DFT results

Compound  Space group  Case  Theory  Remark  Result  measured
tetragonal CsKCa2Bi2  No. 99  -  PET-OMat-S (machine-learned potential)  -  arithmetic mean of the Voigt and Reuss shear moduli 7.36 GPa; modulus of elasticity (Hill average) 19.04 GPa; C11 31.21 GPa; C12 5.46 GPa; C13 10.67 GPa; C33 22.93 GPa  -
tetragonal Zr8Au  No. 139  (100) face, thickness t = 19.1 Å  HISS  -  computed bandgap 0.00 eV  -
trigonal TaSn3Se8  No. 164  neutral selenium antisite on the tin site (site 2 of 2), 36-atom simulation cell  vdW-DF-C09  -  density of electronic states g(E) within roughly 0.4 eV on either side of the Fermi level 0.223 states/eV per atom  -
cubic WAl12  No. 204  substitutional titanium impurity at the tungsten site, on 1 of 4 sublattice sites  BEEF-vdW  -  density of electronic states g(E) within roughly 0.4 eV on either side of the Fermi level 0.414 states/eV per atom  -
orthorhombic CuZn3Ga  No. 63  (110) face, thickness t = 8.1 Å  r2SCAN+rVV10  -  E_surf 1.26 J/m²  -
tetragonal Sc5Ru4In  No. 123  (101) face, thickness t = 12.6 Å  HISS  doubtful: it includes the strain energy of another functional's geometry  E_surf 2.13 J/m²  -
La8Al2Ge  C2/m  -  PET-OMAD-S (machine-learned potential)  -  E_form -0.37 eV per atom  -
monoclinic FePtAu4  No. 12  -  r²SCAN  -  average distance from Pt to its 12 nearest neighbors 2.829 Å; average distance from Au to its 12 nearest neighbors 2.875 Å  -
hexagonal SrRh6Sn3As  No. 187  neutral missing tin atom, 33-atom host supercell, chemical potentials taken from the elemental phases  HSE  doubtful: it includes the strain energy of another functional's geometry  defect formation energy 3.81 eV  -
monoclinic HfZrSSe3  No. 8  two-dimensional structure, number of layers: 1  rev-vdW-DF2  -  cleavage energy 0.31 J/m²  -
tetragonal Ta4FePt  No. 124  neutral missing platinum atom, 24-atom simulation cell  r2SCAN+rVV10  -  density of electronic states g(E) within roughly 0.4 eV on either side of the Fermi level 0.939 states/eV per atom  -
tetragonal YSc2Ni3  No. 123  (110) face, thickness t = 6.8 Å  PET-OMat-S (machine-learned potential)  -  E_surf 1.12 J/m²  -
orthorhombic LiZnCl3  No. 36  substitutional gallium impurity at the zinc site, on 1 of 6 sublattice sites  BEEF-vdW  -  net spin magnetic moment per cell 1 μ_B; largest atomic spin magnetic moment 0.353 μ_B  -
Sc6IrCo5  Cmmm  (010) surface, 13.1 Å film  r²SCAN  -  avg. NN distance rNN 2.676 Å; slab thickness between the outermost nuclei 11.13 Å; minimum interatomic distance 2.630 Å  -
wurtzite-stannite Ag2HgSnSe4  -  substitutional gold impurity at the mercury site, on 1 of 4 sublattice sites  BEEF-vdW  doubtful: it includes the strain energy of another functional's geometry  energy of substitution 0.73 eV  -
CoAgCu5  R3m  (11-20) surface, 6.5 Å film  GGA-PBEsol  -  work function φ 4.46 eV  -
tetragonal NbVFe2  No. 123  neutral missing niobium atom, 32-atom host supercell, chemical potentials taken from the elemental phases  r2SCAN+rVV10  doubtful: it includes the strain energy of another functional's geometry  defect formation energy 3.18 eV  -
monoclinic Tl2ReCl2Br4  No. 12  (110) face, thickness t = 23.0 Å  r2SCAN+rVV10  not the ground state  magnetization M 0.33 μB/atom  -
Ti3NTe  Cmcm  Bi substituting for Ti (site 2 of 2), 1 in 18  MS0  doubtful: it includes the strain energy of another functional's geometry  energy of substitution 3.93 eV  -
MnRhCoGe  F-43m  Pd substituting for Rh, 1 in 8  PET-OMat-S (machine-learned potential)  -  energy of substitution 0.52 eV  -
rhombohedral AuCoS2  No. 166  (10-10) face, thickness t = 9.6 Å  GGA-PBEsol  -  E_surf 1.10 J/m²  -
orthorhombic Zr5Al2Sb  No. 69  substitutional lead impurity at the antimony site, on 1 of 4 sublattice sites  GGA-PBEsol  -  density of electronic states g(E) within roughly 0.4 eV on either side of the Fermi level 1.121 states/eV per atom  -
rhombohedral lanthanum manganite (LaMnO3)  No. 167  -  GGA-PBEsol  -  volume 11.5 A^3/atom  volume 11.80 Å³/atom (diffraction)
orthorhombic HfZrTi2Si8  No. 25  substitutional niobium impurity at the zirconium site, on 1 of 4 sublattice sites  HSE  -  density of electronic states g(E) within roughly 0.4 eV on either side of the Fermi level 0.235 states/eV per atom  -